At the r2SCAN level, Cr1 Na2 Ni1 O4 (#74) shows a max. atomic spin moment ms of 2.440 Bohr magnetons.
According to LDA, Cd6 S5 Se1 (#156) has a compression modulus of 66 GPa.
According to PBEsol, AlGaPAs (C2) has a ΔE relative to the P-4m2 configuration of 1.017 meV atom⁻¹.
At the PBEsol level, Cd1 La2 Mo1 O6 (#148) (-2% biaxial strain in the (0001) plane) shows a density of electronic states g(E) within roughly 0.2 eV on either side of the Fermi level of 0.429 states/eV per atom, a near-EF spin polarization of 100 %, a max. atomic spin moment ms of 0.939 Bohr magnetons, a total energy per atom referenced to zero strain of 10.24 meV atom⁻¹ and a mean biaxial stress (tension positive) of -5.597 GPa.
At the PBE level, Br4 K2 Pt1 (#123) (remark: doubtful) shows a reciprocal of the direction-averaged inverse hole effective mass of 4.161 m_0.
When Fe0.5Co0.5 (B2, Pm-3m) is measured, the ordered moment is 3 μB (for Fe, ordered alloy, approximate value, polarised neutron diffraction). According to PBEsol, Co1 Fe1 (#38) has a density of electronic states g(E) within roughly 0.2 eV on either side of the Fermi level of 0.876 states/eV per atom, a near-EF spin polarization of -62.72 % and a max. atomic spin moment ms of 2.694 Bohr magnetons.
At the rev-vdW-DF2 level, Cl2 O1 Te1 Ti2 (#25) shows an enthalpy of formation of -1.62 eV/atom.
According to r2SCAN, In6 Ni4 Rb1 (#187) has a V/N of 19.7 Å3/atom.
According to r2SCAN, Cd1 Ga1 In1 Se4 (#82) has a V/N of 27.4 Å3/atom.
According to LDA (VWN), a two-dimensional crystal of S2 Se2 Sn1 Ti1 has a density of electronic states g(E) within roughly 0.2 eV on either side of the Fermi level of 0.175 states/eV per atom.
At the LAK level, VCuBr2F (P2/m) shows a calculated band gap of 0.94 eV.
At the PBE level, MgZnS2 (P-4m2) shows a calculated band gap of 2.63 eV.
At the PBE level, cubic ZrO2 (Fm-3m) (at 1.5 GPa) shows a reciprocal of the direction-averaged inverse hole effective mass of 0.714 m_0.
At the PBEsol0 level, Pb2 S1 Se2 Zn1 (#119) shows a calculated band gap of 1.85 eV.
In experiments on B1 Be2 Cs1 F2 O3 (R32), the volume is 13.58 Å³/atom (293 K, diffraction). According to PBE, B1 Be2 Cs1 F2 O3 (#155) has a V/N of 14.2 Å3/atom.
According to PET-OMAD-S (machine-learned potential), Al1 Mo1 N2 (#123) has a lowest zone-center optical phonon frequency (negative if imaginary) of 144.0 1/cm.